We ran DFT (PBEsol) on wurtzite AlAs [P63mc] and found that its lowest optical phonon at the zone centre (negative if imaginary) is 66.91 cm⁻¹, its mean electronic relative permittivity is 9.594 and its long-wavelength refractive index (mean over directions) is 3.097. In experiments on AlAs (F-43m), the refractive index is 3.1 (approximate). In experiments on AlAs (sphalerite, F-43m), the electronic permittivity is 8.16 (extrapolated to high frequency).
When SnGeO4 [Cmmm, no. 65] (+3% equibiaxial strain in (010)) is calculated with CHGNet 0.3.0 (machine-learned potential), the lowest optical phonon at the zone centre (negative if imaginary) is 111.4 cm⁻¹.
When SiGe3C4 [P-43m, no. 215] (-3% equibiaxial strain in (111)) is calculated with DFT (PBEsol), the lowest optical phonon at the zone centre (negative if imaginary) is 210.3 cm⁻¹, the mean electronic relative permittivity is 7.587 and the long-wavelength refractive index (mean over directions) is 2.755.
We ran SevenNet-l3i5 (machine-learned potential) on the Mn-Fe compound MnFe7 [Cmmm, no. 65] and found that its lowest optical phonon at the zone centre (negative if imaginary) is -27.38 cm⁻¹.
When WS2 (tungsten disulfide) [P63/mmc, no. 194] (+1.5% equibiaxial strain in (0001)) is calculated with PBE+D3(BJ), the lowest optical phonon at the zone centre (negative if imaginary) is 29.31 cm⁻¹, the mean electronic relative permittivity is 11.79 and the long-wavelength refractive index (mean over directions) is 3.433. Experiment gives unstrained WS2 (3R, R3m) an electronic permittivity of 6.8 (along c, 77 K, derived from reflectance at 0.83 um, liquid-nitrogen temperature). Experiment gives unstrained WS2 (layered, uniaxial, P63/mmc) a refractive index of 2.44 (at 1550 nm, along c, spectroscopic ellipsometry).
When brookite (titanium dioxide) (biaxially strained by +3% in the (100) plane, cell otherwise fixed) is calculated with SevenNet-0 (machine-learned potential), the lowest optical phonon at the zone centre (negative if imaginary) is 64.29 cm⁻¹.
We ran DFT (PBEsol) on Hg3SSeTe [P3m1, no. 156] and found that its lowest optical phonon at the zone centre (negative if imaginary) is 15.42 cm⁻¹.
We ran Stillinger-Weber (force field) on Cd5HgS3Se3 [P3m1, no. 156] and found that its lowest optical phonon at the zone centre (negative if imaginary) is 34.35 cm⁻¹.
When WS3 (tungsten trisulfide) [Pm-3m, no. 221] (+3% equibiaxial strain in (001)) is calculated with DFT (r2SCAN) (remark: doubtful), the lowest optical phonon at the zone centre (negative if imaginary) is -147.1 cm⁻¹.
When SnGeSi2O8 [C2/m] is calculated with rigid-ion Morse (force field), the lowest optical phonon at the zone centre (negative if imaginary) is -185.6 cm⁻¹.
When the scandium indium nitride ScInN2 [R-3m, no. 166] (-0.8% equibiaxial strain in (0001)) is calculated with DFT (PBEsol), the lowest optical phonon at the zone centre (negative if imaginary) is 135.8 cm⁻¹ and the mean electronic relative permittivity is 9.027.
We ran PET-OMAD-S (machine-learned potential) on an ultrathin sheet of Sb2TaNbS8 (biaxial strain ε_∥ = +0.5%) and found that its lowest optical phonon at the zone centre (negative if imaginary) is 17.48 cm⁻¹.
When the mercury zinc sulfide HgZnS2 [R3m, no. 160] is calculated with PET-OMAD-S (machine-learned potential), the lowest optical phonon at the zone centre (negative if imaginary) is 39.68 cm⁻¹.
When Hf2Zr2C3N [R-3m, no. 166] is calculated with PET-OMat-S (machine-learned potential), the lowest optical phonon at the zone centre (negative if imaginary) is 83.34 cm⁻¹.
We ran PET-MAD-S 1.6 (machine-learned potential) on Ge7S2Se5 [Immm, no. 71] and found that its lowest optical phonon at the zone centre (negative if imaginary) is -140.6 cm⁻¹.
When the cadmium mercury zinc telluride CdHgZnTe3 [P3m1, no. 156] is calculated with DFT (PBEsol), the lowest optical phonon at the zone centre (negative if imaginary) is 23.08 cm⁻¹.
When HfGeO4 [Pmmm] is calculated with DFT (PBE), the lowest optical phonon at the zone centre (negative if imaginary) is 58.03 cm⁻¹.
When LiAlS2 (lithium aluminum disulfide) [P3m1, no. 156] (biaxially strained by +3% in the (0001) plane, cell otherwise fixed) is calculated with WC, the lowest optical phonon at the zone centre (negative if imaginary) is 89.35 cm⁻¹.
We ran SevenNet-l3i5 (machine-learned potential) on the lithium tantalum niobium oxide Li2TaNbO6 [P4/m, no. 83] and found that its lowest optical phonon at the zone centre (negative if imaginary) is -207.6 cm⁻¹.
We ran MACE-MPA-0 (machine-learned potential) on the Fe-Co-Ni compound Fe2Co2Ni [I4mm, no. 107] and found that its lowest optical phonon at the zone centre (negative if imaginary) is 98.12 cm⁻¹.
We ran DFT (r2SCAN) on CdSnO3 [R32] (-3% biaxial strain in the (0001) plane) and found that its lowest optical phonon at the zone centre (negative if imaginary) is 88.09 cm⁻¹.
We ran MACE-MPA-0+D3(BJ) (machine-learned potential) on H2CdO2 [P-3m1, no. 164] (uniaxial strain ∥ [0001]: -0.5%) and found that its lowest optical phonon at the zone centre (negative if imaginary) is 227.1 cm⁻¹.
We ran PET-OMAD-S (machine-learned potential) on the titanium molybdenum nitride TiMoN2 [P-6m2, no. 187] (lattice fixed to that of ZrMoN2) and found that its lowest optical phonon at the zone centre (negative if imaginary) is 179.9 cm⁻¹.
When HfMoNi [Imma] is calculated with SevenNet-0 (machine-learned potential), the lowest optical phonon at the zone centre (negative if imaginary) is 22.47 cm⁻¹.